First-principles data

Pd5HgSe in P4/mmm
functional: r²SCAN
root-mean-square band velocity at E_F: 4.06 10⁵ m/s
ω_p,mid/ω_p,min: 1.0

Li3BrF6 in Cm
functional: HSE
electronic dielectric constant: 2.19
lowest optical phonon frequency at Γ: 77 cm^-1
highest zone-centre phonon wavenumber with the longitudinal-optical (LO) correction: 655 cm^-1

Li2MgZnSb2 in I-42d
functional: optB86b-vdW
magnetic moment per atom: 0.00 μB/atom

K3TlF6 in Pn-3
functional: r²SCAN
mean atomic volume: 18.9 Å^3/atom
experiment: K3TlF6 (Fd-3): volume 17.80 Å³/atom (diffraction)

ScZrN2 in P4/mmm
functional: r²SCAN
magnetic moment per atom: 0.00 μB/atom

NaTaO2 in R3m
functional: r²SCAN
low-frequency dielectric constant: 10.1

Cs2Sb2B2O7 in P-3m1, gap: G0W0
functional: the Bethe-Salpeter equation (on r²SCAN's bands)
S_1 exciton binding energy (BSE): 0.732 eV
first bright exciton energy above S_1: 0.000 meV
total oscillator strength of the lowest bright exciton: 4.29 per nm³
lowest bright exciton oscillator strength for optimally polarised light: 6.4 per nm³
energy of the lowest singlet exciton relative to the lowest triplet: 525.9 meV

chalcopyrite BeCN2
functional: rev-vdW-DF2
density ρ: 3.31 g/cm3

LiSnN in R-3m
functional: r²SCAN+rVV10
magnetic moment per atom: 0.00 μB/atom

LiCaMg in Cmcm
functional: r²SCAN
58.4 nm reflectivity calculated with time-dependent DFT: 0.00 %
30.4 nm reflectivity calculated with time-dependent DFT: 0.23 %
attenuation length at a wavelength of 58.4 nm from time-dependent DFT: 579.9 nm
attenuation length at a wavelength of 30.4 nm from time-dependent DFT: 50.5 nm

BaIn3Ge in I4mm
functional: r²SCAN
ΔE_f: -0.43 eV/atom

CsCO2N4 in P-1
functional: r²SCAN
theoretical band-gap energy: 1.66 eV